{"compound": "alpha-MgH2", "method": "HSE", "high-frequency dielectric constant": 3.67, "refractive index n": 1.92, "double refraction": 0.011, "reflectivity below the band gap": 0.099, "αe [Å³ per formula unit]": 3.39, "measured": "refractive index = 1.96 (alpha, rutile type, at 589.3 nm, along c, optical measurement)"}
{"compound": "RbCu2TaSe4", "space_group": "Ama2", "method": "r²SCAN and r²SCAN+rVV10", "high-frequency dielectric constant": 5.45, "lattice contribution to the static dielectric constant": 2.32, "refractive index n": 2.33, "double refraction": 0.222, "reflectivity below the band gap": 0.160, "αe [Å³ per formula unit]": 29.6}
{"compound": "Ca2GeTe3", "space_group": "Immm", "method": "r²SCAN and r²SCAN+rVV10", "remark": "has imaginary modes", "high-frequency dielectric constant": 11.6, "refractive index n": 3.41, "double refraction": 1.029, "reflectivity below the band gap": 0.299, "αe [Å³ per formula unit]": 33.9, "largest ωLO among the polar modes [cm⁻¹]": 216}
{"compound": "CuBr-IV", "method": "r²SCAN and r²SCAN+rVV10", "high-frequency dielectric constant": 4.70, "lattice contribution to the static dielectric constant": 4.67, "refractive index n": 2.17, "double refraction": 0.133, "reflectivity below the band gap": 0.136, "αe [Å³ per formula unit]": 5.63, "measured": "CuBr (F-43m): electronic permittivity = 4.4 (optical dielectric constant), refractive index = 2.16 (at 535 nm)"}
{"compound": "NaBr·2H2O", "space_group": "P21/c", "method": "r²SCAN and r²SCAN+rVV10", "high-frequency dielectric constant": 2.36, "lattice contribution to the static dielectric constant": 2.45, "refractive index n": 1.54, "double refraction": 0.020, "reflectivity below the band gap": 0.045, "αe [Å³ per formula unit]": 7.52, "measured": "refractive index = 1.5252 (at 589 nm, greatest principal value)"}
{"compound": "KPrTe4", "space_group": "P4/nbm, #125", "method": "r²SCAN and r²SCAN+rVV10", "high-frequency dielectric constant": 8.83, "lattice contribution to the static dielectric constant": 2.91, "refractive index n": 2.97, "double refraction": 1.113, "reflectivity below the band gap": 0.246, "αe [Å³ per formula unit]": 36.2}
{"compound": "InTeBr", "space_group": "P21/c", "method": "HSE", "high-frequency dielectric constant": 5.60, "refractive index n": 2.37, "double refraction": 0.371, "reflectivity below the band gap": 0.165, "αe [Å³ per formula unit]": 15.1}
{"compound": "EuMoO4F", "space_group": "P21/c, #14", "method": "r²SCAN and HSE06", "high-frequency dielectric constant": 3.42, "lattice contribution to the static dielectric constant": 7.05, "refractive index n": 1.85, "double refraction": 0.050, "reflectivity below the band gap": 0.089, "αe [Å³ per formula unit]": 10.9}
{"compound": "ScCrV2O6", "space_group": "P1, #1", "method": "HSE", "high-frequency dielectric constant": 5.04, "refractive index n": 2.25, "double refraction": 0.068, "reflectivity below the band gap": 0.147, "αe [Å³ per formula unit]": 14.3}
{"compound": "ZnIn4P4S", "space_group": "R3m, #160", "method": "r²SCAN and r²SCAN+rVV10", "high-frequency dielectric constant": 8.71, "lattice contribution to the static dielectric constant": 3.43, "refractive index n": 2.95, "double refraction": 0.041, "reflectivity below the band gap": 0.244, "αe [Å³ per formula unit]": 42.0}
{"compound": "BaAu2SnSe4", "space_group": "C2221, #20", "method": "r²SCAN and r²SCAN+rVV10", "high-frequency dielectric constant": 8.11, "lattice contribution to the static dielectric constant": 5.02, "refractive index n": 2.85, "double refraction": 0.475, "reflectivity below the band gap": 0.231, "αe [Å³ per formula unit]": 37.8}
{"compound": "WOCl4", "space_group": "I4, #79", "method": "r²SCAN and r²SCAN+rVV10", "high-frequency dielectric constant": 4.14, "lattice contribution to the static dielectric constant": 1.85, "refractive index n": 2.04, "double refraction": 0.103, "reflectivity below the band gap": 0.116, "αe [Å³ per formula unit]": 16.9}